First-principles data

Crystal & Symmetry & Case & Theory & Remark & ε(0) & expt. \\
\hline
alpha-gallium oxide & No. 167 & - & r2SCAN & - & 14.1 & Ga2O3 (alpha, corundum, R-3c): static permittivity = 18.01 (film, along c, 300 K, infrared ellipsometry with LST relation) \\
InLuN$_3$Sc & No. 44 & - & PBEsol & - & 46.1 & - \\
BaCaCl$_2$F$_2$ & No. 99 & under uniaxial strain of -1.6% in the [001] direction & LDA & - & 10.9 & - \\
SSeZn$_2$ & No. 156 & biaxial ε$_∥$ = -1.5%, (0001) plane & PBE & - & 9.6 & - \\
anatase-type zirconia & No. 141 & - & PBEsol & - & 15.6 & ZrO2 (phase not stated): static permittivity = 25 (gate dielectric) \\
AlGa$_4$InP$_6$ & No. 146 & - & r²SCAN+D3(BJ) & - & 11.0 & - \\
zincblende cadmium sulfide & - & under uniaxial strain of +2% in the [001] direction & PBEsol & doubtful & 10.0 & unstrained CdS (wurtzite, P63mc): static permittivity = 8.7 (298 K, clamped) \\
lead metaantimonate & No. 162 & (10$\bar{1}$0) in-plane biaxial strain of +2.4%, no out-of-plane cell relaxation & PBEsol & - & 24.0 & - \\
aluminum arsenide & - & at 1 gigapascals & PBEsol & - & 11.4 & AlAs (F-43m) at ambient pressure: static permittivity = 10.06 (300 K) \\
GeO$_4$Si & No. 65 & biaxial ε$_∥$ = -1.5%, (001) plane & PBEsol & - & 11.5 & - \\
In2AlP2As & Imm2 & -2% uniaxial strain along [010] & PBEsol & doubtful & 13.5 & - \\
hexagonal zinc telluride & No. 186 & - & PBEsol & doubtful & 11.0 & ZnTe (zincblende, F-43m): static permittivity = 10.1 (single crystal, clamped) \\
Al2PAs & R3m & - & PBEsol & - & 11.0 & - \\
titanium orthosilicate & No. 216 & - & PBE & - & 5.0 & Ti0.5Si0.5O2 (alloy): static permittivity = 23 (sol-gel film calcined at 600 C, 0.5 kHz to 13 MHz, approximate) \\
CdO$_6$Si$_2$Zn & No. 146 & - & PBEsol & - & 14.0 & - \\
fluorite-type barium chloride & - & under uniaxial strain of +1.5% in the [001] direction & PBE & - & 8.5 & unstrained BaCl2 (Pnma): static permittivity = 9.81 (298 K) \\
LiCl & P63mc & - & PBEsol & - & 4.6 & LiCl (NaCl structure, Fm-3m): static permittivity = 12.08 (350 K) \\
vacancy-ordered double perovskite Cs2SnCl6 & Fm-3m & - & PBE & - & 6.8 & - \\
β-gallium nitride & - & - & PBE & - & 11.0 & static permittivity = 9.4 (zincblende, 300 K) \\
CdS$_2$Zn & No. 156 & - & PBE & doubtful & 10.0 & - \\
ScLuO3 & P3m1 & +0.8% biaxial strain in the (0001) plane & PBEsol & - & 22.1 & - \\
MgO$_3$Zn$_2$ & No. 156 & - & PBEsol & doubtful & 8.4 & - \\
HfO$_8$Si$_2$Zr & No. 82 & - & PBE & - & 15.7 & - \\
rhombohedral LaAlO3 & R-3c & - & PBEsol & - & 26.6 & static permittivity = 23 (perovskite) \\
InO$_3$Sc & No. 161 & - & PBEsol & - & 16.5 & - \\
CdSSeZn & No. 25 & at 1.5 gigapascals & PBEsol & doubtful & 10.1 & - \\
β-AsLiSe$_2$ & - & - & PBE & doubtful & 21.3 & - \\
FHK$_2$ & No. 123 & biaxial ε$_∥$ = +2%, (110) plane & r2SCAN & - & 7.2 & - \\
CdS$_4$Zn$_3$ & No. 156 & under uniaxial strain of +2.4% in the [0001] direction & PBE & - & 9.8 & - \\
quartz (silica) & No. 154 & biaxial ε$_∥$ = +2.4%, (0001) plane & PBEsol & - & 4.6 & unstrained SiO2 (quartz, P3121): static permittivity = 4.5 (approximate) \\
willemite-II silicon nitride & - & biaxial ε$_∥$ = +3%, (111) plane & PBE & - & 9.8 & unstrained Si3N4 (phase not stated): static permittivity = 7 (298 K) \\
lithium hydride & No. 225 & biaxial ε$_∥$ = -2%, (001) plane & PBEsol & - & 14.0 & unstrained LiH (Fm-3m): static permittivity = 12.9 (298 K, lithium-7 isotope) \\